* diiron boride (C2/m): r²SCAN+rVV10 net magnetic moment μ 1.5 Bohr magnetons per atom [experiment: Fe2B (Al2Cu type, I4/mcm): saturation moment per atom 1.28 μB (bulk magnetic measurements)]
* Ni8Ga (I4/mmm): PBEsol+SOC net magnetic moment μ 0.3 Bohr magnetons per atom
* Ba2CrSbO6 (Fm-3m): r²SCAN+SOC net magnetic moment μ 0.3 Bohr magnetons per atom
* WMnMoAl (F-43m): DFT-r2SCAN net magnetic moment μ 0.8 Bohr magnetons per atom
* Mn2FeGe (F-43m): DFT (LDA) (remark: doubtful) net magnetic moment μ 0.5 Bohr magnetons per atom
* Fe2SnGe (Fm-3m), on the lattice of Fe2AlGe: DFT-PBEsol net magnetic moment μ 0.0 Bohr magnetons per atom
* D019 Fe3Sn (P63/mmc): r²SCAN+rVV10 net magnetic moment μ 2.0 Bohr magnetons per atom [experiment: saturation moment per atom 1.7 μB (single crystal, 2 K, SQUID magnetometry)]
* Nd2AuZnSi2 (P-6m2): DFT-r2SCAN net magnetic moment μ 1.2 Bohr magnetons per atom
* Mn3FeNi2 (P4/mmm): DFT-r2SCAN net magnetic moment μ 2.6 Bohr magnetons per atom
* Sr2LaFe3O9 (P-3m1): vdW-DF-C09 net magnetic moment μ 0.7 Bohr magnetons per atom
* VInAsF6 (P3): optB88-vdW+U net magnetic moment μ 0.3 Bohr magnetons per atom
* MnGa (Pm-3m): DFT-HSE06 net magnetic moment μ 2.1 Bohr magnetons per atom
* Co2AlSi (Immm): AM05+SOC net magnetic moment μ 0.3 Bohr magnetons per atom
* CaEr2S3 (P-3m1): TASK net magnetic moment μ 0.8 Bohr magnetons per atom
* fct iron platinum: r²SCAN-L net magnetic moment μ 1.7 Bohr magnetons per atom [experiment: net moment 1.7 μB/atom]
* ilmenite-type MnNiO3: PBEsol+SOC net magnetic moment μ 0.2 Bohr magnetons per atom [experiment: saturation moment per atom 0.088 μB (298 K, room temperature, not ground state)]
* FePtNi10 (C2/m), -2.4% uniaxial strain along [010], other dimensions held: DFT-PBEsol net magnetic moment μ 0.8 Bohr magnetons per atom
* TiMn2Si (Fm-3m): DFT-r2SCAN (remark: doubtful) net magnetic moment μ 0.5 Bohr magnetons per atom
* FeCd2Ag (P4/mmm), +1% biaxial strain in the (001) plane: DFT-HSE06 net magnetic moment μ 0.8 Bohr magnetons per atom
* Cd3Mn2SeTe4 (I-4m2), on the lattice of Cd3Zn2SeTe4: DFT-HSE06 net magnetic moment μ 1.0 Bohr magnetons per atom
* Mn3Sn (P4mm): r²SCAN+SOC net magnetic moment μ 0.0 Bohr magnetons per atom
* Mn5Si (Cmmm), at 8 GPa: DFT-PBEsol net magnetic moment μ 0.5 Bohr magnetons per atom
* VInF3 (Pm-3m), -3% biaxial strain in the (111) plane, other dimensions held: DFT-PBEsol net magnetic moment μ 0.0 Bohr magnetons per atom
* CaIr2O6 (P-31m): MS-B86bl net magnetic moment μ 0.2 Bohr magnetons per atom